When InGa3O6 in Cm (at 3 GPa) is calculated with PBE+D3(BJ) (remark: doubtful), the hole mass (harmonic mean over directions) is 0.862 m_e.
We ran PET-OMat-S (machine-learned potential) on Mg3ZnO4 in Pm-3m (biaxially strained by +2% in the (001) plane, cell otherwise fixed) (remark: without LO-TO splitting) and found that its highest zone-center phonon is 498 cm-1.
We ran PBE0 on W3MoSe8 in Pmm2 and found that its computed smallest direct gap is 2.237 eV.
When a sheet of Bi2Sb2SeTe5 (+0.75% uniaxial strain along the shortest lattice vector) is calculated with HSE06+D3(BJ), the computed band gap is 1.0 eV.
We ran r2SCAN+rVV10 on Sc5Al3N8 in P-6m2 and found that its electron effective mass is 0.61 m_e.
We ran PET-OMat-S (machine-learned potential) on BaFe2HfO6 in P4/mmm and found that its volume is 12 Å³/atom.
When hexagonal BaTiS3 in P6_3/mmc is calculated with WC, the volume is 22 Å³/atom. As measured, it has a volume of 22.92 Å³/atom (diffraction).
We ran RPBE on C15 HfNi2 and found that its volume is 14 Å³/atom. In the lab, it shows a volume of 13.72 Å³/atom (diffraction).
We ran rSCAN on Mg2CdZn2Se5 in R3m (remark: doubtful: it includes the strain energy of another functional's geometry) and found that its formation energy is -1.1 eV/atom.
We ran DFT (PBEsol) on Li2TaNbO6 in C2/c and found that its volume is 12 Å³/atom.
When wurtzite InN in P63mc is calculated with LAK, the lowest optical phonon at the zone centre (negative if imaginary) is 127.6 cm⁻¹.
We ran HSE06@PBE on AlH3 in R-3c (-2% uniaxial strain along [0001]) and found that its computed smallest direct gap is 3.554 eV. In experiments on unstrained AlH3 (R-3c), the optical gap is 3.72 eV (powder, UV-vis diffuse reflectance absorption edge).